Calculated properties

Q: What does HSE06+D3 give for PICl4 [Pbcm]?
A: The net magnetization is 0.0 μB/atom.

Q: What does PBE (216 sites) and PyCCE give for NV⁻ in (+0.1, +0.1, 0)%-strained diamond with a back-site Si impurity and ¹³C and ²⁹Si isotope fractions of 0.52% and 6% respectively?
A: The Fermi contact hyperfine coupling a of ¹³C at C1 is 129 MHz, the expected number of nuclear memories per defect is 0.234, the inhomogeneous dephasing time T2* is 3.65 µs and the T2 is 1.86 ms.

Q: What does DFT-r2SCAN give for Sc2Co2Ga10H [Fmm2] (no spin)?
A: The heat of formation is -0.3 eV per atom.

Task: estimate the the study of a defect (r2SCAN+rVV10, against HSE06's band edges) result for interstitial H in NaSrAs [P-62m].
Answer: E_form (mid-gap Fermi level, growth conditions favoring the defect) 1.33 eV

Q: What does DFT-r2SCAN give for Co2NiGa3 [P21/m]?
A: The cell volume per atom is 12 Å³ per atom.

Q: What does DFT-r2SCAN give for He in an interstitial position (He_i) in AlZr3C2 MAX phase [P63/mmc]?
A: The binding energy Eb of one inserted He atom is -1.04 eV, the V(host + one He atom) − V(host) is 3.2 Å³ and the He-induced change in net cell magnetic moment (one atom added) is 0.00 μB.

Task: estimate the DFT-PBE result for Cs4LiSiO4 [P-1].
Answer: ρ 2.57 g cm⁻³, E_coh per atom 4.01 eV per atom and density of states at the Fermi level 0.20 per eV per atom

Q: What does r2SCAN+rVV10 give for half-Heusler PdYSb (110)?
A: The surface energy per unit area is 1.4 J m-2.

Q: What does r2SCAN+rVV10 give for GaPdNa [P4/nmm]?
A: The cell volume per atom is 20 Å³ per atom.

Q: What does G0W0@r2SCAN give for O3-ScNaO2?
A: The energy difference between the lowest direct and fundamental quasiparticle gaps (G₀W₀, r²SCAN starting point) is 0.70 eV.

Task: estimate the r2SCAN+rVV10 result for Pt2Ba3 [P-3m1].
Answer: heat of formation -0.7 eV per atom

Task: estimate the DFT-r2SCAN result for PtMg2 [I4/mcm].
Answer: heat of formation -0.8 eV per atom
In the lab, it shows a formation enthalpy of -195.6 kJ/mol, or -0.6758 eV/atom (powder, 298 K, solution calorimetry in tin).